Simulation summary

Task: estimate the r²SCAN result for Fe3Te4 (space group C2/m) (remark: the magnetic order is undecided).
Answer: largest atomic magnetic moment 3.08 Bohr magnetons, magnetization 0.00 T, magnitude of the spin polarization at the Fermi level 0.00 % and E(lowest non-FM order) − E(FM) -84 meV per magnetic atom

Q: What does r2SCAN+U+rVV10 give for Co$_{8}$AlTi$_{3}$TcSi$_{16}$O$_{51}$ (space group P1, #1) (remark: the magnetic order is undecided)?
A: The largest atomic magnetic moment is 2.58 Bohr magnetons, the magnetization is 0.24 T and the E(lowest non-FM order) − E(FM) is 0.0 meV per magnetic atom.

Task: estimate the r2SCAN+U result for Ba$_{4}$HgFe$_{3}$(SO$_{4}$)$_{8}$ (space group P-3, #147) (remark: the magnetic order is undecided).
Answer: largest atomic magnetic moment 3.49 Bohr magnetons, magnetization 0.07 T and E(lowest non-FM order) − E(FM) 0.0 meV per magnetic atom

Q: What does r2SCAN+rVV10 give for Ba$_{7}$NiBi$_{2}$ (space group Cmc2$_{1}$, #36)?
A: The largest atomic magnetic moment is 0.16 Bohr magnetons, the magnetization is 0.00 T, the magnitude of the spin polarization at the Fermi level is 0.00 % and the E(lowest non-FM order) − E(FM) is -68 meV per magnetic atom.

Task: estimate the r²SCAN result for C40 VSi$_{2}$ (remark: the magnetic order is undecided).
Answer: largest atomic magnetic moment 0.18 Bohr magnetons, magnetization 0.06 T, magnitude of the spin polarization at the Fermi level 16 % and E(lowest non-FM order) − E(FM) 1 meV per magnetic atom

Task: estimate the r²SCAN result for MnGa$_{3}$Nb$_{11}$WO$_{36}$ (space group P1, #1) (remark: the magnetic order is undecided).
Answer: largest atomic magnetic moment 3.98 Bohr magnetons, magnetization 0.09 T and E(lowest non-FM order) − E(FM) 0.0 meV per magnetic atom

Q: What does r²SCAN give for BaThCuZnSi2 (space group P3m1) (remark: the magnetic order is undecided)?
A: The largest atomic magnetic moment is 0.03 Bohr magnetons, the magnetization is 0.02 T and the magnitude of the spin polarization at the Fermi level is 20 %.

Q: What does r2SCAN+rVV10 give for Ba$_{7}$Ag$_{2}$Bi (space group Cmc2$_{1}$, #36)?
A: The largest atomic magnetic moment is 0.10 Bohr magnetons, the magnetization is 0.00 T, the magnitude of the spin polarization at the Fermi level is 0.00 % and the E(lowest non-FM order) − E(FM) is -29 meV per magnetic atom.

Task: estimate the r²SCAN result for Ba$_{2}$ScReO$_{6}$ (space group Fm-3m, #225).
Answer: largest atomic magnetic moment 0.84 Bohr magnetons, magnetization 0.00 T, magnitude of the spin polarization at the Fermi level 0.00 % and E(lowest non-FM order) − E(FM) -15 meV per magnetic atom
Experimentally, it has an ordered moment of 0.52 μB (powder, for Re, 6 K, elastic neutron scattering).

Task: estimate the HSE result for Mn$_{11}$ScGe$_{11}$O$_{33}$(BO$_{3}$) (space group P1, #1) (remark: the magnetic order is undecided).
Answer: largest atomic magnetic moment 4.24 Bohr magnetons, magnetization 0.08 T and E(lowest non-FM order) − E(FM) -20 meV per magnetic atom

Task: estimate the r2SCAN+rVV10 result for UN (space group R-3m, #166).
Answer: largest atomic magnetic moment 1.50 Bohr magnetons, magnetization 0.00 T, magnitude of the spin polarization at the Fermi level 0.00 % and E(lowest non-FM order) − E(FM) -8 meV per magnetic atom
In experiments on UN (rocksalt, Fm-3m), the ordered moment is 0.75 μB (for U, neutron diffraction).

Q: What does r²SCAN give for Nb2S3 (space group Pnma)?
A: The largest atomic magnetic moment is 0.81 Bohr magnetons, the magnetization is 0.00 T, the magnitude of the spin polarization at the Fermi level is 0.00 % and the E(lowest non-FM order) − E(FM) is -88 meV per magnetic atom.

Q: What does r²SCAN give for Mn$_{2}$FeNiGe$_{2}$ (space group P2$_{1}$/m, #11)?
A: The largest atomic magnetic moment is 3.48 Bohr magnetons, the magnetization is 1.28 T, the magnitude of the spin polarization at the Fermi level is 12 % and the E(lowest non-FM order) − E(FM) is 42 meV per magnetic atom.

Task: estimate the r²SCAN result for Ni$_{8}$Pt (space group I4/mmm, #139).
Answer: largest atomic magnetic moment 0.87 Bohr magnetons, magnetization 0.76 T, magnitude of the spin polarization at the Fermi level 76 % and E(lowest non-FM order) − E(FM) 65 meV per magnetic atom

Task: estimate the r2SCAN+U result for MgNiP$_{2}$O$_{7}$ (space group C2, #5).
Answer: largest atomic magnetic moment 1.74 Bohr magnetons, magnetization 0.00 T and E(lowest non-FM order) − E(FM) -2 meV per magnetic atom

Q: What does r²SCAN give for Hf4MoN5 (space group I4/m) (remark: the magnetic order is undecided)?
A: The largest atomic magnetic moment is 0.33 Bohr magnetons, the magnetization is 0.04 T, the magnitude of the spin polarization at the Fermi level is 25 % and the E(lowest non-FM order) − E(FM) is 0.0 meV per magnetic atom.

Task: estimate the r²SCAN result for V$_{3}$O (space group P2$_{1}$/m, #11).
Answer: largest atomic magnetic moment 0.68 Bohr magnetons, magnetization 0.00 T, magnitude of the spin polarization at the Fermi level 0.00 % and E(lowest non-FM order) − E(FM) -4.6 meV per magnetic atom

Task: estimate the r²SCAN result for KCr15S24 (space group P2) (remark: the magnetic order is undecided).
Answer: largest atomic magnetic moment 2.78 Bohr magnetons, magnetization 0.52 T, magnitude of the spin polarization at the Fermi level 100 % and E(lowest non-FM order) − E(FM) -1.7 meV per magnetic atom

Task: estimate the r2SCAN+U result for VMoO5 (space group Pnma).
Answer: largest atomic magnetic moment 0.71 Bohr magnetons, magnetization 0.00 T and E(lowest non-FM order) − E(FM) -2 meV per magnetic atom
Experiment gives VMoO5 (P4/n) an ordered moment of 0.41 μB (for V, 2 K, neutron powder diffraction).

Q: What does r2SCAN+rVV10 give for MoGa6Al7Sb6As7F (space group R3)?
A: The largest atomic magnetic moment is 2.73 Bohr magnetons, the magnetization is 0.00 T, the magnitude of the spin polarization at the Fermi level is 0.00 % and the E(lowest non-FM order) − E(FM) is -11 meV per magnetic atom.

Q: What does r²SCAN give for FeCo3 (space group Pm-3m)?
A: The largest atomic magnetic moment is 2.92 Bohr magnetons, the magnetization is 2.15 T, the magnitude of the spin polarization at the Fermi level is 54 % and the E(lowest non-FM order) − E(FM) is 191 meV per magnetic atom.

Q: What does r²SCAN give for Ni2PtRhO8 (space group P2/m)?
A: The largest atomic magnetic moment is 0.46 Bohr magnetons, the magnetization is 0.07 T and the magnitude of the spin polarization at the Fermi level is 53 %.

Task: estimate the r2SCAN+U result for Cs$_{2}$FeAlO$_{4}$ (space group F-43m, #216).
Answer: largest atomic magnetic moment 3.78 Bohr magnetons, magnetization 0.00 T and E(lowest non-FM order) − E(FM) -11.4 meV per magnetic atom

Q: What does r²SCAN give for Co$_{8}$N (space group Fm-3m, #225)?
A: The largest atomic magnetic moment is 2.12 Bohr magnetons, the magnetization is 1.70 T, the magnitude of the spin polarization at the Fermi level is 68 % and the E(lowest non-FM order) − E(FM) is 63 meV per magnetic atom.

Task: estimate the r²SCAN result for Ba$_{3}$Fe$_{3}$N$_{5}$ (space group P-1, #2).
Answer: largest atomic magnetic moment 2.75 Bohr magnetons, magnetization 0.00 T and magnitude of the spin polarization at the Fermi level 0.00 %

Q: What does r²SCAN give for SrRuO$_{3}$ (space group C2/m, #12) (remark: the magnetic order is undecided)?
A: The largest atomic magnetic moment is 0.89 Bohr magnetons, the magnetization is 0.12 T and the magnitude of the spin polarization at the Fermi level is 85 %.
Experimentally, SrRuO3 (orthorhombic perovskite, Pnma) has a saturation magnetisation of 0.201 T (low-temperature value). Experimentally, SrRuO3 (perovskite, Pnma) has an ordered moment of 1.4 μB (for Ru, neutron diffraction).

Task: estimate the r²SCAN result for Fe3PtC (space group Pm-3m).
Answer: largest atomic magnetic moment 2.66 Bohr magnetons, magnetization 1.77 T, magnitude of the spin polarization at the Fermi level 59 % and E(lowest non-FM order) − E(FM) 22 meV per magnetic atom

Q: What does r²SCAN give for alpha-NiS (space group P63/mmc)?
A: The largest atomic magnetic moment is 1.22 Bohr magnetons, the magnetization is 0.00 T and the E(lowest non-FM order) − E(FM) is -277 meV per magnetic atom.
Measurements on it find an ordered moment of 1.7 μB (hexagonal, for Ni, neutron diffraction).

Task: estimate the r2SCAN+rVV10 result for Ba5Sn3 (space group P63/mcm) (remark: the magnetic order is undecided).
Answer: largest atomic magnetic moment 0.09 Bohr magnetons, magnetization 0.02 T, magnitude of the spin polarization at the Fermi level 10 % and E(lowest non-FM order) − E(FM) 0.4 meV per magnetic atom

Q: What does r²SCAN give for Sc$_{2}$N (space group I4/m, #87)?
A: The largest atomic magnetic moment is 0.31 Bohr magnetons, the magnetization is 0.00 T, the magnitude of the spin polarization at the Fermi level is 0.00 % and the E(lowest non-FM order) − E(FM) is -29 meV per magnetic atom.

Task: estimate the r²SCAN result for Nd$_{5}$NiBi$_{2}$ (space group Pbam, #55) (remark: 4f moments left out; the magnetic order is undecided).
Answer: largest atomic magnetic moment 0.13 Bohr magnetons, magnetization 0.02 T, magnitude of the spin polarization at the Fermi level 24 % and E(lowest non-FM order) − E(FM) 2 meV per magnetic atom

Task: estimate the r²SCAN result for IrO$_{2}$ (space group I4/m, #87).
Answer: largest atomic magnetic moment 0.27 Bohr magnetons, magnetization 0.00 T and E(lowest non-FM order) − E(FM) -6 meV per magnetic atom